First-principles data

| crystal | symmetry | case | theory | remark | result | experimental value |
|---|---|---|---|---|---|---|
| NdGaTe₂ | R3̄m | - | r2SCAN | - | bulk modulus 31 GPa | - |
| RuIr3O8 | Immm | - | r2SCAN | - | volume 10.6 Å³ per atom | - |
| GaAlO3 | Pna21 | - | HSE06 | - | calculated least direct gap 5.45 eV; calculated band gap with spin-orbit coupling 5.45 eV | GaAlO3 (alloy, R-3c): band gap = 6.45 eV (film, XPS energy-loss onset) |
| Cu3GeO4 | Pmn21 | - | r2SCAN | - | density 5.90 g/cm³; energy above competing phases 117 meV/atom; cohesive energy 4.32 eV/atom; states at Fermi level 0.44 per eV per atom | - |
| Ti₄AgC₃ | P6₃/mmc | dilute P impurity | r2SCAN | - | heat of solution of P -1.27 eV; heat of solution of P at saturation 1.77 eV; change of volume by one atom of P -3.3 Å³ | - |
| BeSnP₂ | I4̄2d | wavelength: 450, thickness: 1000, diameter: 30, bias: 2, gap: HSE06, bands: semilocal | HSE06, with r²SCAN's spin-orbit correction | - | calculated band gap in the photodiode 1.61 eV | - |
| TaBe₁₂ | I4/mmm | - | r2SCAN | - | volume 8.6 Å³ per atom | - |
| Ca₂SnO₄ | Pbam | - | HSE06 | - | calculated least direct gap 4.61 eV; density 4.79 g/cm³; energy above competing phases -24 meV/atom | band gap = 5.05 eV |
| LiYI4 | P2/m | - | an estimate of Ce³⁺'s light (r²SCAN+U ΔSCF and a learned potential's force constants, scaled to measurement) | - | estimated energy of Ce³⁺'s 5d-4f emission 2.53 eV | - |
| CaMg₂Pt | Cmcm | - | r²SCAN+rVV10 | - | density 5.26 g/cm³; energy above competing phases 5 meV/atom; cohesive energy 3.64 eV/atom; states at Fermi level 0.55 per eV per atom | - |
| V₂RuOs | Fm3̄m | (211) surface | r2SCAN | - | work function 4.09 eV | - |
| (NH4)2NaAlF6 | Fm-3m | (331) surface | r2SCAN | perhaps lowered by a distortion | surface energy 0.54 J/m² | - |
| Mg₃ZnS₄ | Pmn2₁ | (120) surface | r²SCAN+rVV10 | - | surface energy 0.69 J/m² | - |
| Ba₅Nb₄O₁₅ | P3̄m1 | - | derived from HSE06, and from the study of doping limits (r²SCAN, against HSE06's band edges) | - | span between the two doping limits 2.80 eV | - |
| NaSnO(AsO₄) | C2/c | - | the study of doping limits (r²SCAN, against HSE06's band edges) | - | n-type doping limit below the conduction-band bottom -0.13 eV; p-type doping limit above the valence-band top 1.34 eV | - |
| NaGd₂CuS₄ | Cmcm | - | r²SCANh | - | band gap by r2SCANh 1.79 eV; excess of the least direct gap over the band gap by r2SCANh 0.07 eV | - |